Simulation summary

Within r2SCAN meta-GGA, TaCs₃O₂S₂ (space group No. 44) (2 GPa) is found to have a unit cell dimension a of 6.650 Å, a unit-cell parameter b of 10.45 Å, a c of 7.062 Å, a density ρ of 4.574 g/cm³, a ⟨d_NN⟩ of 2.412 Å and a shortest O–X distance (X in the first shell) of 1.804 Å.

Within DFT (PBEsol), Sr2BiSb2 (space group Immm) is found to have a cell volume per atom of 32.4 Å³/atom.

Within PET-OMAD-S (machine-learned potential), AgCu₃LuMg (space group No. 160) is found to have a single-crystal elastic constant C44 of 40.90 GPa, a Hill-averaged Poisson ratio of 0.305, a polycrystalline longitudinal sound velocity of 4.270 km s⁻¹, a polycrystalline shear wave velocity of 2.261 km s⁻¹ and a Debye characteristic temperature from elastic data of 299.6 K.

Pt₃YP (space group No. 107) was studied in MACE-MPA-0 (machine-learned potential), where its modulus of rigidity (Hill average) equals 51.63 GPa, its Young's modulus (Voigt–Reuss–Hill average) equals 140.6 GPa, its single-crystal elastic constant C11 equals 211.4 GPa, its single-crystal elastic constant C12 equals 131.5 GPa, its single-crystal elastic constant C13 equals 146.2 GPa and its single-crystal elastic constant C33 equals 281.7 GPa.

Heusler Co₂MnSi (space group No. 225) (+1% biaxial strain in (001), no Poisson relaxation) was studied in LAK, where its net magnetization equals 1.25 Bohr magnetons per atom. Measurements on unstrained Co2MnSi (L2_1 full Heusler, Fm-3m) find a saturation moment per atom of 1.248 μB (100 K, SQUID magnetometry).

Within r2SCAN+rVV10, Si2Te (space group Cmcm) (at 2 GPa) is found to have a cell volume per atom of 24.7 Å³/atom.

Within DFT (PBEsol), AlGa₄N₄P (space group No. 160) (remark: without LO-TO splitting) is found to have a highest Γ-point phonon frequency of 653 cm⁻¹.

Within HSE06 hybrid DFT, BaLi₄Sb₂ (space group No. 166) is found to have a theoretical band gap E_g of 1.03 eV.

Within MVS, BaCrF6 (space group R-3m) (+1% biaxial strain in the (0001) plane, other dimensions held) is found to have a DOS within ~0.2 eV of E_F of 0.854 states/eV per atom, a spin polarization near the Fermi level of 100 % and a maximum local spin moment of 2.059 Bohr magnetons.

Within r2SCAN+D4, Mg₂Cd₂S₃Se (space group No. 160) is found to have an electron band mass of 0.22 m0.

Within r2SCAN meta-GGA, Sr₄SeS₅ (space group No. 8) (remark: doubtful) is found to have an electron band mass of 0.46 m0.

Within PET-OMat-S (machine-learned potential), In₂AuPd (space group No. 164) is found to have a cell volume per atom of 22.2 Å³/atom.

TaNbS₃Te (space group No. 156) was studied in DFT-LDA, where its cell volume per atom equals 19.9 Å³/atom.

Within DFT (PBEsol), Ag₂PtPd₅ (space group No. 71) is found to have a bulk elastic modulus of 192 GPa.

Within rev-vdW-DF2, ZnAuAg₂Ba (space group No. 107) is found to have a heat of formation of -0.34 eV per atom.

Cu₆S₂Se (space group No. 139) was studied in PBEsol+U, where its modulus of rigidity (Hill average) equals 25.62 GPa, its Young's modulus (Voigt–Reuss–Hill average) equals 70.93 GPa, its single-crystal elastic constant C11 equals 142.9 GPa, its single-crystal elastic constant C12 equals 69.83 GPa, its single-crystal elastic constant C13 equals 91.38 GPa and its single-crystal elastic constant C33 equals 126.7 GPa.

Within MACE-MPA-0 (machine-learned potential), TaLuN₂O (space group No. 46) (remark: doubtful) is found to have a heat of formation of -2.01 eV per atom.

HfMnBr₆ (space group No. 148) was studied in DFT (PBEsol), where its cell volume per atom equals 27.6 Å³/atom.

Zr₂Hf (space group No. 189) was studied in HSE06 hybrid DFT, where its theoretical band gap E_g equals 0.00 eV. Measurements on Zr2Hf (phase not stated) find a band gap of 0 eV (a metal, no gap).

Within optB88-vdW, InZn₃La (space group No. 107) is found to have a cell volume per atom of 21.3 Å³/atom.

Within PET-OMat-S (machine-learned potential), Pb₃SnCo₂ (space group No. 42) is found to have a Debye characteristic temperature from elastic data of 193.6 K.

NbSi₅C₆ (space group No. 156) was studied in PBEsol+SOC, where its DOS within ~0.4 eV of E_F equals 0.202 states/eV per atom.

half-Heusler PtScSb (-1% equibiaxial strain in (110)) was studied in r2SCAN meta-GGA (remark: without LO-TO splitting), where its highest Γ-point phonon frequency equals 238 cm⁻¹.

Within vdW-DF3-opt1, SrMgO2 (space group P3121) is found to have a bulk elastic modulus of 94 GPa.

Within DD-PBE0, beryllium oxide (space group No. 136) (+2.4% equibiaxial strain in (001)) is found to have a theoretical direct band gap of 10.31 eV. In experiments on unstrained BeO (P63mc), the band gap is 10.6 eV.

TiZrGe (space group P4/nmm) (on the lattice of TiVGe) was studied in DFT (PBEsol), where its ħω_p (directional average) equals 4.154 eV, its in-plane Drude plasma frequency equals 4.157 eV, its unscreened plasma frequency along c equals 4.147 eV, its ρ_0λ averaged over transport directions equals 13.61 10⁻¹⁶ Ω m², its in-plane ρλ product equals 13.99 10⁻¹⁶ Ω m² and its ρλ figure of merit for c-axis transport equals 12.91 10⁻¹⁶ Ω m².

Within PBEsol+SOC, VCl2 (space group C2/m) is found to have a net magnetization of 0.00 Bohr magnetons per atom.

MgTiIrGa (space group F-43m) (+1% uniaxial strain along [111]) was studied in SevenNet-l3i5 (machine-learned potential), where its cell volume per atom equals 15.1 Å³/atom.

Within PET-OMat-S (machine-learned potential), ZrTa₂Si₆ (space group No. 21) is found to have a modulus of rigidity (Hill average) of 116.5 GPa, a Young's modulus (Voigt–Reuss–Hill average) of 281.8 GPa, a Hill-averaged Poisson ratio of 0.209, a polycrystalline longitudinal sound velocity of 6.502 km s⁻¹, a polycrystalline shear wave velocity of 3.944 km s⁻¹ and a Debye characteristic temperature from elastic data of 522.5 K.

Ga₂InSe₂ (space group No. 160) was studied in r2SCAN meta-GGA, where its DOS within ~0.2 eV of E_F equals 0.265 states/eV per atom.

TaZr₂HfN₄ (space group No. 10) was studied in PET-OMat-S (machine-learned potential), where its cell volume per atom equals 11.6 Å³/atom.

Within r2SCAN meta-GGA, Mg3HgS4 (space group Cmmm) (+5.4% shear strain between [100] and [010]) (remark: without LO-TO splitting) is found to have a highest Γ-point phonon frequency of 319 cm⁻¹.